Formula & Symmetry & Case & Functional & Remark & Result & measured \\
\hline
ruthenium sesquisilicide & P-3m1 & - & r2SCAN & - & mass density 6.814 g cm⁻³; mean NN distance 2.400 Å; lattice parameter along the a axis 4.016 Å; c-axis lattice parameter 4.997 Å; ⟨d$_{NN}$⟩ (Ru site, 11-fold coordination) 2.581 Å & Ru2Si3 (orthorhombic, Pbcn): density 6.96 g/cm³ (X-ray density) \\
lithium hydrogen selenide & Ama2 & - & LDA & without LO-TO splitting & highest-frequency Γ mode without LO–TO splitting 2209 cm^-1 & - \\
SnGeO4 & P-421m & - & r2SCAN & without LO-TO splitting & highest-frequency Γ mode without LO–TO splitting 815 cm^-1 & - \\
Pt$_4$AlGa$_3$Ge$_4$ & P-43m & +2% axial strain along [001] at fixed cross-section & r2SCAN & without LO-TO splitting & highest-frequency Γ mode without LO–TO splitting 265 cm^-1 & - \\
GaSeBr & P21/m & - & rVV10 & - & atomic volume 28.4 Å³ per atom & - \\
BaPb$_3$O$_4$ & I4mm & - & MACE-MPA-0 (machine-learned potential) & without LO-TO splitting & highest-frequency Γ mode without LO–TO splitting 450 cm^-1 & - \\
Rh2PdSi2 & P4/mbm & - & PBEsol & - & C$_{33}$ 405.6 GPa; C$_{44}$ 73.11 GPa; Poisson's ratio ν$_H$ in the Hill approximation 0.350; longitudinal sound velocity v$_l$ (polycrystalline) 6.058 km s⁻¹; polycrystalline transverse sound velocity 2.909 km s⁻¹; Debye characteristic temperature from elastic data 411.8 K & - \\
alpha-Ti & P63/mmc & - & WC & - & atomic volume 16.7 Å³ per atom & volume 17.64 Å³/atom (diffraction) \\